DFT results

We ran GGA-PBEsol on AlNi2V (space group Fm-3m) and found that its density is 6.894 g/cm^3, its mean nearest-neighbour (NN) spacing is 2.481 Å, its cell length a is 5.730 Å and its mean distance d_avg of the 8 nearest atoms from the Ni site is 2.481 Å. In the lab, it shows a = 5.8 Å. When WC-type SeZr is calculated with DFT-LDA, the C33 is 268.1 GPa, the C44 is 138.6 GPa, the ν_VRH is 0.246, the polycrystalline longitudinal sound velocity is 5.825 km s⁻¹, the transverse sound velocity vt of the polycrystalline aggregate is 3.379 km s⁻¹ and the θD from the mean sound velocity is 416.4 K. When GeIrTi (space group P-6m2) is calculated with LDA (VWN) (remark: doubtful: it includes the strain energy of another functional's geometry), the ΔE relative to Pnma is 3.37 meV atom⁻¹. When S4SnTi (space group I-4) is calculated with WC, the calculated lowest direct band-gap energy E_dir is 1.214 eV. When Au3GdLi2 (space group P4/mmm) is calculated with HSEsol, the net spin moment is 1.24 μB/atom. When C6H4BrAsO2 (space group P1) (at 2 GPa) is calculated with HSE06+BSE, the binding energy Eb of the lowest-energy direct exciton is 1.205 eV and the lowest optically allowed excitonic transition energy is 2.476 eV. When AgCd2AlSe4 (space group I-42m) is calculated with GGA-PBEsol (remark: doubtful), the ε∞ (isotropic average) is 7.744 and the directionally averaged long-wavelength refractive index is 2.783. We ran r²SCAN on KAlSe2 (space group I4/mcm) (remark: doubtful) and found that its hole effective mass (harmonic mean over directions) is 1.208 m_e. When Ag3PTe4 (space group P-43m) is calculated with GGA-PBEsol, the electronic DOS in a window of about ±0.2 eV centered on the Fermi energy is 0.496 states/eV per atom, the GH is 6.30 GPa, the Hill Young's modulus EH is 18.15 GPa, the C11 is 55.88 GPa, the C12 is 49.73 GPa and the C44 is 10.14 GPa. We ran MACE-MPA-0 (machine-learned potential) on F6MgMn (space group P312) and found that its min. optical phonon freq. at Γ (imag. as negative) is 137.6 cm⁻¹. When La2ScSn2 (space group Immm) is calculated with GGA-PBEsol, the E_form is -0.72 eV atom⁻¹. When Cl3PbRb (space group R-3) (+0.8% biaxial strain in the (11-20) plane) is calculated with HSE, the length of lattice vector c is 21.58 Å, the density is 3.538 g/cm^3, the mean nearest-neighbour (NN) spacing is 2.926 Å, the minimum first-shell distance around Rb is 3.267 Å, the d_max from Rb to its first coordination shell is 3.401 Å and the εzz (z normal to the (11-20) plane) is -0.990 %.